orthorhombic ordered NiGe₀.₅Si₀.₅ (Pmn2₁); SevenNet-l3i5 (machine-learned potential) (remark: without LO-TO splitting); ω_max(Γ): 350 cm-1
zinc-blende AlAs (F-43m); GFN1-xTB (tight binding); average volume per atom: 22 Å^3/atom; vs experimental value: volume 22.67 Å³/atom (diffraction)
orthorhombic strontium bromide (SrBr₂) (Pnma), neutral bromine vacancy (3-fold site), in the bromine-rich limit, using a cell of 24 atoms; MACE-MPA-0+D3(BJ) (machine-learned potential); formation enthalpy: 3.7 eV
monoclinic indium gallium selenide (InGa₂Se₃) (Cm); r2SCAN+D3(BJ); conduction-band effective mass: 0.13 m_0
trigonal In₂NAs (P3m1); PBEsol; unit-cell edge length a: 3.864 Å; unit-cell edge length c: 6.568 Å
Ga2AlIn3P4As2 (Cm); PBEsol; conduction-band effective mass: 0.07 m_0
Ti2HfCN2 (I4/mmm), Se substituting for C, 1 in 5; r²SCAN; near-Fermi-level density of states (DOS, window half-width ≈ 0.4 eV): 0.354 states/eV per atom
triclinic H₂Zn₄AsPO₁₀ (P1); PBE; conduction-band effective mass: 0.39 m_0